Calculated properties

Calculations on trigonal C4HfSnZr2 [P3m1] with r²SCAN yield a calculated density of 6.746 g/cm³, a mean nearest-neighbor separation of 2.186 Å, a cell parameter a of 3.606 Å, a c-axis lattice parameter of 11.53 Å and a mean distance between the tin site and the 4 closest atoms of 2.212 Å.
With r2SCAN+D3(BJ), we obtain for tetragonal ordered LaIn0.5Al0.5 [P4/mmm] a mean atomic volume of 28.8 Å^3/atom.
With SevenNet-l3i5 (machine-learned potential), we obtain for tetragonal PdTa [P4/mmm] an arithmetic mean of the Voigt and Reuss shear moduli of 45.22 GPa, an E_VRH of 126.4 GPa, a single-crystal elastic constant C11 of 248.4 GPa, a single-crystal elastic constant C12 of 170.4 GPa, a single-crystal elastic constant C13 of 185.3 GPa and a single-crystal elastic constant C33 of 283.6 GPa.
With GGA-PBEsol, we obtain for tetragonal Mo2Nb3 [I4/mmm] a bulk elastic modulus of 222 GPa.
Calculations on delta′-NbN [P63/mmc] (at 5 GPa) with LDA yield an electronic density of states near the Fermi level (within about 0.2 eV) of 0.197 states/eV per atom and an average band velocity magnitude at EF of 4.968 10⁵ m/s.
Calculations on orthorhombic CoLaSi2 [Cmcm] with SevenNet-0 (machine-learned potential) (remark: without LO-TO splitting) yield a top zone-centre optical mode of 364 cm-1.
Calculations on tetragonal AlMn2V [I4/mmm] with PBEsol+DMFT yield a highest long-lived on-site d-electron moment in the paramagnetic (PM) phase of 1.499 Bohr magnetons, an instantaneous d-shell moment (maximum over sites) of 2.501 Bohr magnetons and a mass enhancement factor of 2.921.
Calculations on monoclinic AuBr4K5 [C2/m] (at the lattice parameters of K5AuCl4) with GGA-PBEsol yield a lowest zone-center optical phonon frequency (negative if imaginary) of 38.20 cm-1, an average high-frequency dielectric constant of 3.058 and a directionally averaged long-wavelength refractive index of 1.749.
Calculations on triclinic SSe2Te3Zr3 [P1] with rVV10 yield a lowest zone-center optical phonon frequency (negative if imaginary) of 62.48 cm-1.
Calculations on PtRu3 [Pm-3m] with TPSS yield a formation enthalpy of 0.06 eV atom⁻¹.
Calculations on Cs2PuCl6 [P-3m1] (+0.8% biaxial strain in the (11-20) plane) with GGA-PBEsol (remark: without LO-TO splitting) yield a top zone-centre optical mode of 289 cm-1.
Calculations on CuAlO2 [Pna21] with GGA-PBEsol yield a bulk elastic modulus of 112 GPa. Measurements on CuAlO2 (R-3m) find a bulk modulus of 200 GPa (high-pressure X-ray diffraction).
Calculations on LuOsSi3 [I4mm] (on the lattice of LaOsSi3) with GGA-PBEsol (remark: without LO-TO splitting) yield a top zone-centre optical mode of 403 cm-1.
With MS-B86bl, we obtain for hexagonal GaP (+1% isotropic strain within the (11-20) plane) a mean atomic volume of 21.0 Å^3/atom. In experiments on unstrained GaP (F-43m), the volume is 20.24 Å³/atom (diffraction).
Calculations on SrSiO3 [Pm-3m] (-0.8% uniaxial strain along [110]) with MGGAC yield a calculated lowest direct bandgap of 5.078 eV.
Calculations on Y2Hf2GeSi [P4mm] with GGA-PBEsol (remark: without LO-TO splitting) yield a top zone-centre optical mode of 267 cm-1.
Calculations on orthorhombic InZnZr2 [Pmmm] with GGA-PBEsol (remark: without LO-TO splitting) yield a top zone-centre optical mode of 205 cm-1.
Calculations on tetragonal AlPd2Ta [P4/mmm] with PET-OMat-S (machine-learned potential) yield a lowest zone-center optical phonon frequency (negative if imaginary) of 103.3 cm-1.
Calculations on cubic Pb5Rh4Sn3 [P-43m] with GGA-PBEsol yield a θD^el of 180.7 K.
With r²SCAN, we obtain for VMoF6 [R-3] (+0.75% uniaxial strain along [11-20]) a largest local spin magnetic moment μ_spin of 1.924 Bohr magnetons, a strain energy of 0.077 meV atom⁻¹ and a uniaxial stress σ (positive in tension) of 0.264 GPa.
Calculations on M'-type O4TaY with r²SCAN yield a mean atomic volume of 12.3 Å^3/atom. As measured, it has a volume of 12.22 Å³/atom (diffraction).
With HSE, we obtain for rhombohedral Mo3S5Se [R3] a calculated lowest direct bandgap of 1.153 eV.
Calculations on orthorhombic BiGa2O8Sb [Immm] with HSE yield a calculated bandgap of 1.76 eV.
Calculations on Y4C2SbAs [P-6m2] with LAK yield an electronic density of states near the Fermi level (within about 0.2 eV) of 0.266 states/eV per atom.